DFT results

[r2SCAN] KMo4Se2S6 (No. 2): net magnetization = 0.0 μB/atom
[DD-r2SCANH] LiNd3SiS7 (No. 173) (remark: 4f levels left out): smallest vertical gap relative to the band gap E_g, both from DD-r2SCANH = 0.11 eV
[r2SCAN+rVV10] RhZn2Ga (No. 67), (010)-oriented surface: specific surface energy = 1.6 J m-2
[r2SCAN] LiHf4Ta14Re16Bi4 (Amm2): formation energy per atom = -0.4 eV/atom
[r2SCAN] PaV2Si2C (I4/mmm): bulk modulus B = 152 GPa
[r2SCAN] NbMo3Co4Si4 (No. 5), non-spin-polarized: density = 8.25 g/cm^3, cohesive energy (E_coh) = 5.53 eV/atom, total density of states (TDOS) at E_F = 0.774 per eV per atom
[r2SCAN+U] HgFe16Ge7O32 (Cm): density = 5.74 g/cm^3, energy above the lowest-energy combination of other phases = 45 meV atom⁻¹
[r2SCAN] L12 NbRu3: bulk modulus B = 288 GPa
[r2SCAN] BaFe3CuAs3 (No. 49): net magnetization = 0.0 μB/atom
[r2SCAN] Ti4N5 (P-1): formation energy per atom = -1.7 eV/atom
[r2SCAN] ordered AgIn0.5Al0.5O2 (No. 164): clamped-ion permittivity ε_∞ computed with the r2SCAN functional = 5.22
[HSE06] Ag24(NO4)(AsO4)7 (No. 197): formation energy per atom = -0.6 eV/atom
[r2SCAN+rVV10] 1T-TaSe2: volume per atom = 22 A^3/atom; vs measured: TaSe2 (P63/mmc): volume = 21.75 Å³/atom (diffraction)
[HSE06] LaMgSiO4F (No. 15): computed VBM–CBM gap = 7.2 eV
[r2SCAN] Hf5Ta3N12 (No. 199): computed VBM–CBM gap = 0.0 eV
[r2SCAN] Ba4Nb12O19 (No. 139): bulk modulus B = 181 GPa